Fr5CuO2Po (P4/mmm), +1% uniaxial strain along [110] / HSE / calculated minimum vertical band gap: 1.312 eV
AgYSrSSe₂ (Cmcm), same cell size and shape as BaYAgSSe₂ / HSE / calculated minimum vertical band gap: 2.727 eV
Cd₂MgS₃ (Immm) / PBEsol+D3 / calculated minimum vertical band gap: 0.614 eV
MgCdO2 (Pmmn), on the lattice of MgZnO2 / optB88-vdW / calculated minimum vertical band gap: 2.491 eV
WSrCd₂O₆ (C2/m) / HSE / calculated minimum vertical band gap: 3.456 eV
CdTlSbCl₆ (P312) / GW (G0W0@PBEsol) / calculated minimum vertical band gap: 4.615 eV
Ta₃NaCs₂O₉ (P-3m1) / HSE / calculated minimum vertical band gap: 3.337 eV
Sn₃Rh₃Zr₃Li₂Na (Imm2), 6 GPa / HSE / calculated minimum vertical band gap: 1.881 eV
Ca₄LiB₃N₆ (Im-3m), same cell size and shape as LiSr₄B₃N₆ / HSE / calculated minimum vertical band gap: 3.512 eV
Ag₃Na₃Sb₂ (R-3m) / GGA-PBEsol (remark: doubtful: the gap is so narrow that the bands may be crossed or inverted) / calculated minimum vertical band gap: 0.456 eV
Cd₂Mg₂SeTe₃ (Amm2) / N12-SX / calculated minimum vertical band gap: 2.117 eV
RbNa₂PS₄ (I-42m) / HSE / calculated minimum vertical band gap: 3.832 eV / hole conductivity effective mass (directional harmonic mean): 1.568 mₑ
Ca₂NaKI₂Br₄ (Amm2) / r2SCAN+D4 / calculated minimum vertical band gap: 4.163 eV
α-Bi₂SeO₅ (Aem2), (100) plane strained biaxially by -1.6% / DFT-LDA / calculated minimum vertical band gap: 2.832 eV
SiTe (Cmc21) / HSE / calculated minimum vertical band gap: 1.118 eV
3R-tungsten diselenide, (0001) plane strained biaxially by +0.5% / RS-DDH / calculated minimum vertical band gap: 1.937 eV; vs measured: WSe2 (P63/mmc): smallest direct gap 1.69 eV (as the energy of the A exciton, extrapolated to 0 K, by reflectance contrast spectroscopy, on a flake 20 nm thick)
wolframite-type scandium niobate, (001) plane strained biaxially by +1% / HSE / calculated minimum vertical band gap: 5.161 eV; vs measured: unstrained ScNbO4 (monoclinic wolframite-type, P2/c): band gap 4.8 eV (powder, UV-vis diffuse reflectance)
ZnLi₂Cl₂Br₂ (Cmmm) / DFT-LDA / calculated minimum vertical band gap: 3.041 eV
GaPtNb (F-43m), uniaxial [001] strain of +2%, laterally clamped / HSE / calculated minimum vertical band gap: 0.968 eV
PbAg₂SiS₂Se₂ (Fmm2) / DD-RSH-CAM+SOC / calculated minimum vertical band gap: 1.971 eV
IrLuF₆ (R-3) / B3LYP+SOC / calculated minimum vertical band gap: 4.355 eV
AlGa₂As₃ (P3m1), (0001) plane strained biaxially by +3.6%, remaining dimensions unchanged / DD-PBE0 / calculated minimum vertical band gap: 0.638 eV
tetradymite Bi₂Te₂S, +3.38% [1-100]/[0001] shear strain / HSE / calculated minimum vertical band gap: 0.731 eV; vs measured: unstrained Bi2Te2S (R-3m): band gap 0.22 eV (polycrystal, from the Seebeck coefficient against temperature)
Au₂ThRb₂S₄ (C2/m) / HSEsol / calculated minimum vertical band gap: 1.672 eV
Cd3ZnSe4 (R3m), on the lattice of Cd3ZnS4 / HSE / calculated minimum vertical band gap: 1.873 eV
tetragonal thallium indium ditelluride, 4.5 GPa / HSE / calculated minimum vertical band gap: 0.660 eV
GaBAs₂ (P-4m2) / r2SCAN+D3(BJ) / calculated minimum vertical band gap: 0.971 eV
ZrSnNa₂Se₄ (P2/m) / HSE / calculated minimum vertical band gap: 0.423 eV
Pb4GeS4Se (R3m) / HSE / calculated minimum vertical band gap: 0.849 eV
xenon dichloride (I4/mmm) / HSE06+D3 (remark: doubtful: two programs disagree under rVV10) / calculated minimum vertical band gap: 4.746 eV
SnCu₂Cl₆ (R3) / mTASK / calculated minimum vertical band gap: 1.331 eV
SiSb₂Te₄ (R-3m) / r2SCAN+rVV10 / calculated minimum vertical band gap: 0.209 eV